First-principles data

HSE06 gives cubic ZrOS a theoretical least direct gap of 4.24 eV and a theoretical band gap with spin-orbit coupling of 3.50 eV. HSE06 gives triclinic C16H15N3OS (P-1) a theoretical least direct gap of 4.49 eV and a theoretical band gap with spin-orbit coupling of 4.44 eV. r2SCAN+rVV10 gives tetragonal K5 Te3 (I4/m) a theoretical least direct gap of 0.49 eV and a theoretical band gap with spin-orbit coupling of 0.32 eV. HSE06 predicts that trigonal O6 Ta2 Zn1 (P321) has a theoretical least direct gap of 4.94 eV, a theoretical band gap with spin-orbit coupling of 4.78 eV and a theoretical least direct gap with spin-orbit coupling of 4.91 eV. As measured, O6 Ta2 Zn1 (Pbcn) has a band gap of 4.36 eV. r2SCAN+rVV10 gives triclinic Cl14 K1 Zr1 (P1) a theoretical least direct gap of 0.59 eV. HSE06 predicts that trigonal O6 Sr1 Te1 V1 (P312) has a theoretical least direct gap of 3.06 eV and a theoretical band gap with spin-orbit coupling of 3.00 eV. HSE06 predicts that monoclinic C10H18N8S2 (C2/c) has a theoretical least direct gap of 4.95 eV and a theoretical band gap with spin-orbit coupling of 4.95 eV. HSE06 gives monoclinic Br1 H1 O1 Sn1 (C2/m) a theoretical least direct gap of 2.84 eV, a theoretical band gap with spin-orbit coupling of 2.77 eV and a theoretical least direct gap with spin-orbit coupling of 2.80 eV. HSE06 predicts that orthorhombic Co1 O3 Sr1 (Pna2_1) has a theoretical least direct gap of 2.95 eV. HSE06 predicts that monoclinic Bi1 Ca2 O6 Ta1 (P2_1/m) has a theoretical least direct gap of 2.74 eV, a theoretical band gap with spin-orbit coupling of 2.20 eV and a theoretical least direct gap with spin-orbit coupling of 2.34 eV. HSE06 gives Cs2Na2CeSe4 (C2/m) a theoretical least direct gap of 1.96 eV, a theoretical band gap with spin-orbit coupling of 1.59 eV and a theoretical least direct gap with spin-orbit coupling of 1.80 eV. HSE06 predicts that C5H5BBrNO2 (P21/c) has a theoretical least direct gap of 4.51 eV and a theoretical band gap with spin-orbit coupling of 4.50 eV. HSE06 gives orthorhombic Au2 S4 Si1 Sr1 (I222) a theoretical least direct gap of 2.29 eV, a theoretical band gap with spin-orbit coupling of 1.51 eV and a theoretical least direct gap with spin-orbit coupling of 2.22 eV. r2SCAN+rVV10 predicts that triclinic C18H11BrCl2N2O (P-1) has a theoretical least direct gap of 2.67 eV. HSE06 predicts that rhombohedral Rh1 Si1 Te3 (R-3) has a theoretical least direct gap of 1.39 eV, a theoretical band gap with spin-orbit coupling of 0.58 eV and a theoretical least direct gap with spin-orbit coupling of 1.29 eV. HSE06 predicts that trigonal Al2 Br8 Li1 Tl1 (P-3) has a theoretical least direct gap of 5.60 eV, a theoretical band gap with spin-orbit coupling of 4.91 eV and a theoretical least direct gap with spin-orbit coupling of 4.94 eV. r²SCAN predicts that monoclinic Ag1 Ca2 La1 S4 (P2/m) has a theoretical least direct gap of 1.88 eV. HSE06 predicts that orthorhombic Ac1 Er1 O3 (Pnma) (remark: 4f levels left out) has a theoretical least direct gap of 5.95 eV, a theoretical band gap with spin-orbit coupling of 5.82 eV and a theoretical least direct gap with spin-orbit coupling of 5.90 eV. HSE06 gives CsMnS2 (C2/m) a theoretical least direct gap of 1.42 eV. GW (G0W0 from r2SCAN) predicts that tetragonal Li1 Nd1 O4 Ti1 (P4/nmm) (remark: 4f levels left out) has a theoretical least direct gap of 4.72 eV, a quasiparticle weight at valence top of 0.75 and a quasiparticle weight at conduction bottom of 0.76. HSE06 predicts that orthorhombic Bi1 Li1 O4 Zn1 (Imma) has a theoretical least direct gap of 1.96 eV, a theoretical band gap with spin-orbit coupling of 1.99 eV and a theoretical least direct gap with spin-orbit coupling of 1.99 eV. HSE06 predicts that rhombohedral B1 Be2 I1 O3 (R-3c) has a theoretical least direct gap of 4.96 eV, a theoretical band gap with spin-orbit coupling of 4.60 eV and a theoretical least direct gap with spin-orbit coupling of 4.60 eV. HSE06 gives triclinic C3H16Cd2N2O14S3 (P-1) a theoretical least direct gap of 6.27 eV and a theoretical band gap with spin-orbit coupling of 6.23 eV. HSE06 predicts that Li2AgGeF8 (Cmmm) has a theoretical least direct gap of 3.08 eV. HSE06 gives C10H10AuCl5N2 (Ibam) a theoretical least direct gap of 2.73 eV, a theoretical band gap with spin-orbit coupling of 2.76 eV and a theoretical least direct gap with spin-orbit coupling of 2.77 eV. HSE06 gives beta-Cu2HgI4 a theoretical least direct gap of 1.78 eV, a theoretical band gap with spin-orbit coupling of 1.53 eV and a theoretical least direct gap with spin-orbit coupling of 1.53 eV. Experimentally, Cu2HgI4 (I-42m) has a band gap of 1.96 eV (film, optical measurement). HSE06 predicts that β-BiFeO3 (Pnma) has a theoretical least direct gap of 2.99 eV and a theoretical band gap with spin-orbit coupling of 2.78 eV. GW (G0W0 from r2SCAN) gives Cs2GeCl6 (Fm-3m) a theoretical least direct gap of 5.02 eV, a quasiparticle weight at valence top of 0.79, a quasiparticle weight at conduction bottom of 0.83, a theoretical band gap with spin-orbit coupling of 5.00 eV and a theoretical least direct gap with spin-orbit coupling of 5.00 eV. HSE06 predicts that monoclinic Cl4 Mg1 Rb1 Tl1 (P2_1/m) has a theoretical least direct gap of 4.85 eV, a theoretical band gap with spin-orbit coupling of 4.55 eV and a theoretical least direct gap with spin-orbit coupling of 4.55 eV. HSE06 predicts that Sr6CdSn(BO3)6 (R-3) has a theoretical least direct gap of 5.70 eV, a theoretical band gap with spin-orbit coupling of 5.58 eV and a theoretical least direct gap with spin-orbit coupling of 5.70 eV. r²SCAN gives Eu2H2BrCl (P4mm) a theoretical least direct gap of 0.61 eV. HSE06 predicts that ZnOs2O6 (P42/mnm) has a theoretical least direct gap of 1.48 eV.